Simulation summary

| Compound | Space group | Theory | Result | expt. |
|---|---|---|---|---|
| Sc3Cu2Al4 | C2/m | r2SCAN | absorption of a small sphere in water (400 to 700 nm) 20 μm²/μm³; absorption of a small sphere in water (700 to 1350 nm) 6.1 μm²/μm³ | - |
| Zr5TiIn6 | Immm | r2SCAN | bulk modulus 98 GPa | - |
| Pd13Se2 | P-1 | r2SCAN | electrons per atom (filled shells, Pd 4d) 9.3; band centre from the Fermi level (filled shells, Pd 4d) -2.47 eV; electrons per atom (filled shells, Se 4p) 4.0; band centre from the Fermi level (filled shells, Se 4p) -5.63 eV | - |
| BaNb2O11P2 | R-3m | r2SCAN | mean Bader charge (Ba) 1.72 e; mean Bader charge (Nb) 2.98 e; mean Bader charge (P) 3.89 e; mean Bader charge (O) -1.41 e | - |
| AuNaS4O14 | P21/c | r2SCAN | volume 14.8 Å³/atom | volume = 14.28 Å³/atom (153 K, diffraction) |
| RhLi2KF6 | C2/c | r2SCAN | electron effective mass 4.30 m_e | - |
| IrRuF6 | R-3 | r2SCAN | other spins edge below the valence band top 0.25 eV; other spins edge above the conduction band bottom 0.94 eV | - |
| CaZn2P2 | P-3m1 | r2SCAN | electron density of states mass 1.2 m_e; effective density of conduction states at 300 K 3.4e+19 per cm³; distance to the next conduction band 1.55 eV; hole mass 0.38 m_e; hole density of states mass 0.70 m_e; effective density of valence states at 300 K 1.5e+19 per cm³ | - |